| Formula | Space group | System | Theory | Remark | Result | expt. |
|---|---|---|---|---|---|---|
| BeZnS₂ | P3m1 | uniaxial strain ε = -2% along [0001] | DFT-LDA | - | hole effective mass (harmonic mean over directions) 0.562 m0; energy relative to the unstrained structure 3.858 meV per atom; tension-positive uniaxial stress -3.710 GPa | - |
| zinc-blende indium(III) phosphide | - | (001) in-plane biaxial strain of -1% | Vashishta (force field) | - | energy relative to the unstrained structure 1.529 meV per atom; mean in-plane normal stress in the tension-positive convention -0.977 GPa | - |
| SnZnO2 | I-42d | - | mBJ | - | hole effective mass (harmonic mean over directions) 1.724 m0 | - |
| calcite calcium carbonate | - | at a pressure of 20 GPa | PET-OMat-S (machine-learned potential) | - | V/N 10.4 Å³/atom | CaCO3 (R-3c) at ambient pressure: volume 12.23 Å³/atom (298 K, diffraction) |
| lime (CaO) | - | - | DFT (PBEsol) | - | density 3.437 g/cm^3; average distance from each atom to its closest neighbor 2.384 Å; lattice parameter a 4.767 Å; average nearest-neighbor distance at the 6-coordinate Ca site 2.384 Å | density 3.32 g/cm³ (293 K, approximate), a = 4.81 Å (face-centred cubic) |
| MgGeN₂ (magnesium germanium nitride) | R3m | - | DFT (PBEsol) | doubtful: the gap is so narrow that the bands may be inverted | conduction-band effective mass 0.11 m0 | - |
| hcp Hf | P63/mmc | at 4.5 GPa | PET-OMAD-S (machine-learned potential) | - | V/N 20.8 Å³/atom | Hf (P63/mmc) at ambient pressure: volume 22.38 Å³/atom (diffraction) |
| rock-salt potassium iodide | - | at a pressure of 4 GPa | PET-OMAD-S (machine-learned potential) | - | bulk modulus B0 30 GPa | KI (Fm-3m) at ambient pressure: bulk modulus 11.9 GPa |
| LaB6 | Pm-3m | -0.8% biaxial strain in the (001) plane | DFT (PBEsol) | - | V/N 9.9 Å³/atom | unstrained LaB6 (Pm-3m): volume 10.26 Å³/atom (diffraction) |
| LiBSiO₄ | I-4 | - | PET-OMat-S (machine-learned potential) | without LO-TO splitting | highest phonon wavenumber at q = 0 (without LO–TO splitting) 971 1/cm | - |
| Ti2AlC MAX phase | P63/mmc | -2% biaxial strain in the (0001) plane | CHGNet 0.3.0 (machine-learned potential) | - | V/N 13.6 Å³/atom | - |
| YGaN2 | P-4m2 | -1% biaxial strain in the (001) plane | DFT (PBE) | - | conduction-band effective mass 0.22 m0 | - |
| wurtzite SiGe | P63mc | -2.4% biaxial strain in the (0001) plane, other dimensions held | GFN1-xTB (tight binding) | doubtful | conduction-band effective mass 0.35 m0 | - |
| KLiTe | P4/nmm | - | DFT (PBEsol) | - | lowest zone-center optical phonon frequency (negative if imaginary) 68.46 1/cm; average lattice thermal conductivity at 300 K 2.202 W/m-K; phonon thermal conductivity κph in the plane normal to c at 300 K 2.639 W/m-K; directionally averaged lattice thermal conductivity at 300 K without isotope scattering 2.288 W/m-K | - |
| smithsonite (zinc carbonate) | R-3c | - | DFT (r2SCAN) | - | lattice parameter a 4.661 Å; c-axis lattice parameter 14.95 Å; density 4.440 g/cm^3; average distance from each atom to its closest neighbor 1.454 Å | a = 4.653, c = 15.026 Å (smithsonite), density 4.4 g/cm³ (smithsonite) |
| BaSiF₆ (barium fluorosilicate) | R-3m | - | DFT (PBEsol) | doubtful: two programs disagree under PBEsol | aggregate shear-wave velocity VS 2.481 km/s | - |